First-principles data

Task: estimate the HSE result for intermetallic YAlSn (space group P6̄m2).
Answer: bulk modulus B0 69 GPa

Task: estimate the N12 result for Hf₂TiS₄Se₂ (space group Cm) (remark: doubtful).
Answer: average ε∞ 12.90 and static refractive index n(0) averaged over directions 3.592

Q: What does r²SCAN give for Cu2HgSiSe4 (space group I-42m)?
A: The lattice constant a is 5.754 Å, the lattice constant c is 10.88 Å, the calculated density is 6.192 g/cm^3 and the average nearest-neighbour interatomic distance is 2.381 Å.
When Cu2HgSiSe4 (wurtz-stannite, Pmn21) is measured, the density is 6.248 g/cm³ (300 K, X-ray).

Q: What does HSE give for magnesium zinc oxide (Mg₅ZnO₆) (space group P6̄m2)?
A: The spectral reflectance at 589 nm is 6.048 %, the RI at 589 nm is 1.652, the optical constant k at λ = 589 nm is 0.000, the RI at 193 nm is 1.844 and the optical constant k at λ = 193 nm is 0.202.

Task: estimate the mBEEF result for Hg₄MgSe₄Te (space group Imm2).
Answer: calculated band gap Eg 0.00 eV

Q: What does MACE-MPA-0 (machine-learned potential) give for Sc₄Sb₃Se (space group Cmmm)?
A: The bulk modulus B0 is 63 GPa.

Task: estimate the r²SCAN result for Mg₃HgSSe₃ (space group Amm2).
Answer: calculated band gap Eg 1.68 eV

Q: What does HSE give for ordered Si₀.₅Ge₀.₅ (space group P6̄m2)?
A: The calculated band gap Eg is 0.75 eV.
In experiments on Si0.5Ge0.5 (alloy, amorphous), the optical gap is 1.43 eV (film, hydrogenated a-Si,Ge:H, about 50 at.% Ge, magnetron sputtered, Tauc plot).

Task: estimate the HSEsol result for silver silicide (AgSi) (space group Immm).
Answer: softest optical mode frequency at q = 0 (negative if unstable) 23.94 cm^-1

Q: What does r²SCAN give for Cu₂HgBrCl₂I (space group P1) (+1.6% biaxial (001) strain at constant perpendicular cell length)?
A: The ΔE vs. the undeformed cell is 1.982 meV/atom and the average in-plane normal stress (+ tensile, − compressive) is 0.690 GPa.

Task: estimate the GGA-PBEsol result for magnesium vanadium oxide (MgVO₃) (space group Cmcm).
Answer: average volume per atom 13.9 Å³ per atom
As measured, MgVO3 (Cmmm) has a volume of 13.88 Å³/atom (diffraction).

Q: What does GGA-PBEsol give for Cu2ZnBr4 (space group P-42m)?
A: The Debye temperature derived from elastic moduli is 177.8 K.